First-principles data

1. cubic SrTiO3 [Pm-3m, cubic]: DFT (PBEsol) longitudinal acoustic velocity (polycrystalline average) 8.144 km s⁻¹, polycrystalline shear wave velocity 4.774 km s⁻¹, Debye temperature from elastic constants 691.7 K; vs experiment: longitudinal speed of sound = 8.029 km/s (perovskite, 298 K, Hill average of single-crystal elastic constants, ultrasonic pulse), transverse speed of sound = 4.78 km/s (perovskite structure, polycrystal), Debye temperature = 515 K (from heat capacity below 9 K, on a single crystal)
2. LaB6 [Pm-3m], on the lattice of YB6: PET-MAD-S 1.6 (machine-learned potential) longitudinal acoustic velocity (polycrystalline average) 7.902 km s⁻¹, polycrystalline shear wave velocity 4.797 km s⁻¹, Debye temperature from elastic constants 742.0 K; vs experiment: unstrained LaB6 (Pm-3m): Debye temperature = 885 K
3. NdMnO3 [Pm-3m, cubic]: MACE-MPA-0 (machine-learned potential) (remark: not the ground state) longitudinal acoustic velocity (polycrystalline average) 6.660 km s⁻¹, polycrystalline shear wave velocity 3.635 km s⁻¹, Debye temperature from elastic constants 527.0 K
4. fcc Ni: ADP (force field) longitudinal acoustic velocity (polycrystalline average) 5.745 km s⁻¹, polycrystalline shear wave velocity 3.090 km s⁻¹, Debye temperature from elastic constants 463.2 K; vs experiment: longitudinal speed of sound = 5600 m/s, or 5.6 km/s (298 K), transverse speed of sound = 3 km/s (approximate), Debye temperature = 440 K (calorimetric, low-temperature limit)